GGA-PBEsol run on YNbO4 (P-4m2), at 15 GPa finished: volume = 10.4 Å³/atom [observed: YNbO4 (C2/c) at ambient pressure: volume = 12.36 Å³/atom (diffraction)]
GGA-PBEsol run on PtPdGeSi (Pm, monoclinic) finished: volume = 15.4 Å³/atom
GGA-PBEsol run on In2GaN3 (I-4m2) finished: volume = 14.0 Å³/atom
GGA-PBEsol run on LaScO3 (P3m1, trigonal) finished: volume = 13.6 Å³/atom [observed: LaScO3 (Pnma): volume = 13.31 Å³/atom (diffraction)]
GGA-PBE run on GdFe2Sb2 (I4/mmm, tetragonal) finished: volume = 21.1 Å³/atom
GFN1-xTB (tight binding) run on W4SSe7 (P3m1, trigonal), +1.6% (0001) biaxial strain finished: hole mass (harmonic mean over directions) = 0.762 m_e, energy relative to the unstrained cell = 5.856 meV/atom, mean in-plane stress, positive in tension = 3.093 GPa
GGA-PBE run on In3Sn (Cmmm, orthorhombic), +0.75% (010) biaxial strain finished: lattice constant a = 7.268 Å, lattice constant b = 9.007 Å, lattice constant c = 3.404 Å, density = 6.902 g/cm³, mean distance to the nearest neighbour = 3.357 Å, shortest distance from In to its first shell of neighbours = 3.357 Å
GGA-PBE run on PbZrO2Se (P4mm), -1% biaxial strain in the (100) plane (remark: doubtful) finished: electron effective mass = 0.66 m_e